cubic RbSnF3 [Pm-3m, no. 221], constrained to the CsSnF3 lattice by DFT (PBE) (remark: without LO-TO splitting) -> highest phonon wavenumber at q = 0 (without LO–TO splitting) 110 1/cm
indium phosphide, shear strain of +2.4% between the [110] and [001] directions by GFN1-xTB (tight binding) (remark: without LO-TO splitting) -> highest phonon wavenumber at q = 0 (without LO–TO splitting) 335 1/cm; vs experiment: unstrained InP (zincblende, F-43m): highest zone-centre phonon = 308.2 cm⁻¹ (4.2 K, quoted from earlier work)
cubic lithium zinc phosphide [F-43m, no. 216], biaxially strained by -1% in the (001) plane by DFT (PBE) (remark: without LO-TO splitting) -> highest phonon wavenumber at q = 0 (without LO–TO splitting) 369 1/cm; vs experiment: unstrained LiZnP (F-43m): highest zone-centre phonon = 363 cm⁻¹ (Raman scattering)
HfPtS2Se2 [Pm] by r²SCAN+rVV10 (remark: without LO-TO splitting) -> highest phonon wavenumber at q = 0 (without LO–TO splitting) 331 1/cm
tetragonal GaAl2 [I4/mmm, no. 139], 5 GPa by PET-OMAD-S (machine-learned potential) (remark: without LO-TO splitting) -> highest phonon wavenumber at q = 0 (without LO–TO splitting) 315 1/cm
orthorhombic K2Au2GeSe4 [Fddd, no. 70] by SevenNet-l3i5+D3(BJ) (machine-learned potential) (remark: without LO-TO splitting) -> highest phonon wavenumber at q = 0 (without LO–TO splitting) 253 1/cm
CuGaAl [Pmmm] by DFT (LDA) (remark: without LO-TO splitting) -> highest phonon wavenumber at q = 0 (without LO–TO splitting) 339 1/cm
h-ScN [P63/mmc] by DFT (PBEsol) (remark: without LO-TO splitting) -> highest phonon wavenumber at q = 0 (without LO–TO splitting) 502 1/cm; vs experiment: ScN (Fm-3m): highest zone-centre phonon = 340.7 cm⁻¹ (film, spectroscopic ellipsometry)
monoclinic VPdTe2S2 [P2/m, no. 10] by PET-OMat-S (machine-learned potential) (remark: without LO-TO splitting) -> highest phonon wavenumber at q = 0 (without LO–TO splitting) 311 1/cm
Be3Mg [P-6m2] by MACE-MPA-0 (machine-learned potential) (remark: without LO-TO splitting) -> highest phonon wavenumber at q = 0 (without LO–TO splitting) 579 1/cm
trigonal Sc3InGa2N6 [P3m1, no. 156], biaxially strained by -3.6% in the (0001) plane by DFT (PBEsol) (remark: without LO-TO splitting) -> highest phonon wavenumber at q = 0 (without LO–TO splitting) 706 1/cm
rhombohedral Bi2Te2S [R-3m, no. 166] by DFT (LDA) (remark: without LO-TO splitting) -> highest phonon wavenumber at q = 0 (without LO–TO splitting) 196 1/cm